Computed values

Within GGA-PBE, In$_{2}$AlAs$_{3}$ (I-4m2) is found to have a G$_{H}$ of 29.24 GPa, a Hill-averaged Young's modulus of 74.25 GPa, a stiffness matrix element C11 of 99.54 GPa, a stiffness matrix element C12 of 22.10 GPa, a stiffness matrix element C13 of 40.24 GPa and a stiffness matrix element C33 of 78.96 GPa. Within PBE+D3(BJ), ZrSnCl$_{8}$ (P2) is found to have a G$_{H}$ of 6.23 GPa, a Hill-averaged Young's modulus of 15.78 GPa and a polycrystalline Poisson's ratio ν (Hill average) of 0.267. Measurements on unstrained HgTe (F-43m) find a shear modulus of 14.7 GPa, a Young's modulus of 39.4 GPa (290 K, Hill average from single-crystal stiffnesses) and a Debye temperature of 141.5 K. Within GGA-PBE, wurtzite mercury(II) telluride (constrained to the CdTe lattice) (remark: doubtful) is found to have a G$_{H}$ of 15.30 GPa, a Hill-averaged Young's modulus of 40.94 GPa, a stiffness matrix element C33 of 69.22 GPa, a stiffness matrix element C44 of 12.97 GPa, a transverse wave speed c$_{T}$ in a polycrystalline solid of 1.419 km/s and a Debye temperature Θ$_{D}$ from the average sound velocity of 143.8 K. Within PET-OMat-S (machine-learned potential), In$_{2}$Sc$_{5}$N$_{7}$ (I-4m2) is found to have a G$_{H}$ of 45.58 GPa, a Hill-averaged Young's modulus of 122.5 GPa, a stiffness matrix element C11 of 209.6 GPa, a stiffness matrix element C12 of 73.86 GPa, a stiffness matrix element C13 of 112.9 GPa and a stiffness matrix element C33 of 160.6 GPa.